1. GeSb<sub>2</sub>STe<sub>3</sub>, nanosheet, uniaxial strain ε<sub>yy</sub> = +3%, y in-plane and ⊥ shortest lattice vector: GGA-PBEsol (remark: doubtful: the gap is so narrow that the bands may be inverted) orientationally averaged effective hole mass (harmonic average) 0.204 m_0
2. trigonal platinum disulfide (space group P-3m1, #164), +2% biaxial strain parallel to (0001), zero out-of-plane strain: rVV10 (remark: without LO-TO splitting) highest optical phonon frequency at Γ 304 cm^-1 [measured: PtS2 (P-3m1): highest zone-centre phonon 343 cm⁻¹ (film, Raman)]